Calculated properties

At the TM level, CaMgCu2Al2 in P-3m1, no. 164 (remark: doubtful: it includes the strain energy of another functional's geometry) shows a formation enthalpy of -0.13 eV/atom. At the DFT-r2SCAN level, Ca2AgAuAs2 in P-6m2 shows a density of electronic states g(E) within roughly 0.2 eV on either side of the Fermi level of 0.022 states/eV per atom. Measurements on Ag2CdGeS4 (orthorhombic) find a band gap of 2.32 eV. According to PBE0, Ag2CdGeS4 in Pmn21, no. 31 has a calculated electronic band gap of 2.47 eV. At the DFT-HSE06 level, Ba2PbTe3 in P-3m1 shows a stiffness matrix element C33 of 50.14 GPa, a stiffness matrix element C44 of 28.28 GPa, a νH of 0.263, a longitudinal sound speed in the polycrystalline material of 3.157 km/s, an isotropic aggregate VS of 1.789 km/s and an elastic Debye temperature θD of 172.5 K. At the DFT-HSE06 level, YLuTa2N4O2 in Fmm2, no. 42 (fixed LaLuTa2N4O2 cell) shows a strong-absorption onset (α = 10 μm⁻¹) of 2.541 eV, an optical reflectance for 589 nm light of 29.07 %, a n at 589 nm of 3.340, an optical constant k at λ = 589 nm of 0.040, a n at 193 nm of 2.124 and an optical constant k at λ = 193 nm of 1.559. At the optB86b-vdW level, CAl4Cl6O in R3m shows a calculated minimum direct band gap of 2.506 eV. As measured, unstrained ZnS (F-43m) has a refractive index of 2.364 (at 600 nm, minimum deviation in a prism). At the DFT-r2SCAN level, rock-salt ZnS in Fm-3m, no. 225 (biaxially strained by -2.4% in the (001) plane) shows a n at 193 nm of 1.837 and an optical constant k at λ = 193 nm of 2.549. In the lab, NbSe2 (P63/mmc) shows a bulk modulus of 41 GPa. According to HSE06+D3(BJ), NbSe2 in Pa-3, no. 205 has a B0 of 121 GPa. According to r2SCAN+D3(BJ), Hf2TaSe6 in R-3, no. 148 (biaxially strained by -1.6% in the (0001) plane) has a mean atomic volume of 23.3 Å³/atom. According to r2SCAN+D3(BJ), Hf2SnS4Se2 in P3m1, no. 156 (pressurized to 0.5 GPa) has a hole effective mass (harmonic mean over directions) of 0.342 m_e. At the PBEsol+DMFT level, Zr4Ir2Co in R-3m, no. 166 (pressurized to 16 GPa) shows a long-time d-shell moment in the paramagnet (maximum over sites) of 0.584 μ_B, an instantaneous d-shell moment (maximum over sites) of 1.526 μ_B and a quasiparticle mass enhancement factor m*/mb of 1.401. At the DFT-r2SCAN level, HfCoPdIn in P-43m, no. 215 (remark: doubtful) shows a density of electronic states g(E) within roughly 0.4 eV on either side of the Fermi level of 0.357 states/eV per atom and a largest on-site spin moment of 1.545 μ_B. At the DFT-PBEsol level, MgZn5Se2Te4 in P3m1 (-1.2% biaxial strain in the (0001) plane) shows a hole effective mass (harmonic mean over directions) of 0.286 m_e, a strain-induced change in total energy of 2.613 meV per atom and a mean biaxial stress (tension positive) of -1.248 GPa. According to MACE-MPA-0 (machine-learned potential), MgPd2Zn in Fm-3m, no. 225 has a formation enthalpy of -0.66 eV/atom. According to DFT-PBEsol, IrCo4Rh2 in R3m, no. 160 has a density of electronic states g(E) within roughly 0.2 eV on either side of the Fermi level of 1.218 states/eV per atom, a spin polarisation near the Fermi level of -26.38 % and a largest on-site spin moment of 1.758 μ_B. According to DFT-PBEsol, Hf9Ni11 in I4/m, no. 87 (pressurized to 6 GPa) has a mean atomic volume of 14.6 Å³/atom. According to DFT-PBEsol, Ti3TaTl2C2 in P3m1 (at 4.5 GPa) has a mean atomic volume of 14.6 Å³/atom. According to DFT-r2SCAN, NiAg5In4 in C2/m (+2.4% biaxial strain in the (001) plane) (remark: doubtful) has a strain-induced change in total energy of 6.676 meV per atom. At the DFT-HSE06 level, Zr2AgAuIn4 in Amm2 shows a calculated electronic band gap of 0.00 eV. According to PBEsol+DMFT, PtCo2PdNi4 in P-4m2 has a long-time d-shell moment in the paramagnet (maximum over sites) of 1.471 μ_B, an instantaneous d-shell moment (maximum over sites) of 1.835 μ_B and a quasiparticle mass enhancement factor m*/mb of 3.055. At the DFT-HSE06 level, MgTiS3 in C2/c, no. 15 (fixed MgSiS3 cell) shows a calculated minimum direct band gap of 2.280 eV. At the PBEsol+DMFT level, Sc2CrPd9 in P4/mmm, no. 123 shows a long-time d-shell moment in the paramagnet (maximum over sites) of 4.139 μ_B and an instantaneous d-shell moment (maximum over sites) of 4.258 μ_B. At the OFR2 level, C6H10Se6 in C2 (at 6 GPa) shows a calculated minimum direct band gap of 1.129 eV. At the DFT-r2SCAN level, Fe5Co2Pt in R3m, no. 160 (biaxially strained by +4.5% in the (0001) plane) shows a net spin moment of 2.38 Bohr magnetons per atom. According to PBEsol0, C5H5Br5 in P21/c, no. 14 (pressurized to 2 GPa) has a calculated electronic band gap of 5.48 eV. According to r2SCAN-L, Ti2Co4IrPt in P4/mmm, no. 123 has a density of electronic states g(E) within roughly 0.2 eV on either side of the Fermi level of 0.949 states/eV per atom. At the DFT-HSE06 level, W2VO6 in P42/mnm shows a mean atomic volume of 10.7 Å³/atom. At the MS0 level, Cu2ZnSnSTe3 in Cm, no. 8 shows a density of electronic states g(E) within roughly 0.2 eV on either side of the Fermi level of 0.058 states/eV per atom. At the DFT-HSE06 level, KCN in R3m, no. 160 (pressurized to 10 GPa) shows a calculated minimum direct band gap of 7.331 eV and a hole effective mass (harmonic mean over directions) of 3.195 m_e. According to r2SCAN+rVV10, ilmenite-type MgGeO3 in R-3, no. 148 (uniaxially strained by +1% along [0001]) has a conduction-band effective mass of 0.35 m_e. According to DFT-PBEsol, Nb3MoCu2Al6 in P3m1 has a mean atomic volume of 14.7 Å³/atom. At the DFT-r2SCAN level, Sc5PSe4 in I4/m, no. 87 (uniaxially strained by +0.8% along [100]) shows a length of lattice vector c of 5.422 Å, a calculated density of 4.670 g/cm^3, an avg. NN distance rNN of 2.621 Å, a distance from scandium to the closest atom in its first coordination shell of 2.522 Å, a maximum first-shell Sc–neighbour separation r_max of 2.927 Å and an avg. transverse strain εT of -0.161 %.